Simulation summary

| compound | space group | system | theory | remark | result | measured |
|---|---|---|---|---|---|---|
| Cs2Te3 | Immm | - | HSE06 | - | computed Eg^dir 1.34 eV; bandgap calculated with spin–orbit coupling (SOC) 1.23 eV | - |
| NbGaGe | Cmcm | - | r2SCAN | - | computed band gap 0.00 eV | - |
| MnFeB3(131) surface | Cmcm, #63 | - | r2SCAN | on (131), next to B and Fe | dissociation barrier of adsorbed N2 (r2SCAN) 2.03 eV; kinetic barrier to dissociative adsorption of N2 gas with the r2SCAN meta-GGA 1.69 eV; r2SCAN transition-state energy for N2 dissociation 1.693 eV | - |
| B-Ta2O5 | - | - | G0W0@r2SCAN (with r2SCAN's spin-orbit coupling added) | - | computed spin-orbit-corrected G0W0 minimum direct gap 5.14 eV; computed energy of the minimum direct gap above Eg in G₀W₀ with SO coupling 0.17 eV | - |
| MgZn4Te5 | P3m1, #156 | Co_{i} defect | r2SCAN+rVV10 | - | change in total cell magnetisation on addition of one cobalt atom 1 μB | - |
| La2MgPd2(301) surface | P4/mbm, #127 | - | r2SCAN | - | work function 2.94 eV | - |
| Ba2GeTe2Se2 | P21/m, #11 | - | HSE06 | - | computed Eg^dir 1.64 eV; bandgap calculated with spin–orbit coupling (SOC) 1.50 eV | - |
| perovskite DyCrO3 | - | - | r2SCAN | 4f levels left out | computed band gap 2.53 eV | optical gap = 3.28 eV (from a Tauc plot for a direct gap, at an unstated temperature, by diffuse reflectance, on a powder) |
| ZnBe2Se3 | Cc, #9 | - | an optimally tuned hybrid with spin-orbit coupling | - | computed band gap 4.01 eV | - |
| Y3HfN4 | R-3m, #166 | - | r2SCAN | - | E_f -1.97 eV per atom | - |
| antiperovskite Ca3SnO(100) surface | Pm-3m, #221 | - | r2SCAN | - | r2SCAN molecular adsorption energy of NH3 -0.85 eV | - |
| Fe4Al3 | I4/mmm, #139 | - | r2SCAN | - | shear modulus G 64 GPa; Young modulus 167 GPa | - |
| Mo31O45(SO3) | R3, #146 | - | r2SCAN+U | - | net magnetic moment μ 0.03 Bohr magnetons per atom | - |
| Zr7VMo8O32 | C2 | - | r2SCAN+U | - | computed band gap 0.75 eV | - |
| CaCu2In(001) surface | Pmma, #51 | - | r2SCAN | - | r2SCAN molecular adsorption energy of CH4 -0.11 eV | - |
| MgSi | P21/m | - | r2SCAN | - | shear modulus G 37 GPa; Young modulus 93 GPa | - |